Ta₆CN₂ (P3̄1c) | PET-OMat-S (machine-learned potential) | mean atomic volume: 14 Å³/atom
In2AlN3 (P-3m1) | revPBE+D3(BJ) | mean atomic volume: 11 Å³/atom
LiInO₂ (lithium indium oxide) (I4₁/amd), -1% [001] uniaxial strain | DFT-PBEsol | mean atomic volume: 11 Å³/atom
In₂VPO₈ (Amm2) | PET-OMAD-S (machine-learned potential) | mean atomic volume: 13 Å³/atom
InF₃ (indium(III) fluoride) (R3̄c) | AM05 | mean atomic volume: 14 Å³/atom; vs experimental value: volume = 15.19 Å³/atom (diffraction)
Hf₅Ga₃ (P6₃/mcm), ε_biax = +2.4% in the (0001) plane | DFT-r2SCAN | mean atomic volume: 20 Å³/atom; vs experimental value: unstrained Hf5Ga3 (P63/mcm): volume = 19.48 Å³/atom (diffraction)
TiNb₂TaO₈ (Pm), ε_biax = +2.4% in the (010) plane | SevenNet-0 (machine-learned potential) | mean atomic volume: 12 Å³/atom
half-Heusler CoMnSb | CHGNet 0.3.0 (machine-learned potential) | mean atomic volume: 17 Å³/atom